Calculated properties

Calculations on Mg3Zn3S2Se2Te2 (C2, No. 5) with r2SCAN+SOC yield a calculated bandgap of 1.78 eV.
With r²SCAN, we obtain for La3SnO (Pm-3m, No. 221) (-1.6% (001) biaxial strain) a calculated bandgap of 0.00 eV.
With HSE12s, we obtain for Si2STe2Se (Cm) a calculated bandgap of 1.71 eV.
When unstrained Ni3In (P63/mmc) is measured, the band gap is 0 eV (a metal, no gap). Calculations on hexagonal Ni3In (uniaxially strained by -2.4% along [1-100], zero transverse strain) with HISS yield a calculated bandgap of 0.00 eV.
Calculations on Y2W2O9 (P-1, No. 2) with HSE yield a calculated bandgap of 4.43 eV.
Calculations on Sr2AlTaO6 (R-3, No. 148) (at the lattice parameters of Ca2AlTaO6) with DD-r2SCANH yield a calculated bandgap of 6.49 eV.
Calculations on TaGe (P-6m2) with HSE yield a calculated bandgap of 0.00 eV.
With rev-vdW-DF2, we obtain for TlRhF6 (R-3, No. 148) a calculated bandgap of 0.39 eV.
As measured, MgWO4 (P2/c) has an optical gap of 4.17 eV (at an unstated temperature, by ultraviolet–visible spectroscopy, on a sample made by solid-state reaction). With PBEsol+U, we obtain for MgWO4 (Cmcm, No. 63) a calculated bandgap of 4.73 eV.
In experiments on Al2GaN3 (alloy, P63mc), the band gap is 4.87 eV (film, optical transmittance and reflectance). With HSE, we obtain for Al2GaN3 (R3, No. 146) a calculated bandgap of 4.72 eV.
With HSE06+D3(BJ), we obtain for Bi3S3O2 (I4/mmm) (-1.5% uniaxial strain along [100]) a calculated bandgap of 0.56 eV.
With PBEsol+DMFT, we obtain for L21 Co2FeSi (uniaxially strained by -3.6% along [001], zero transverse strain) a calculated bandgap of 0.00 eV.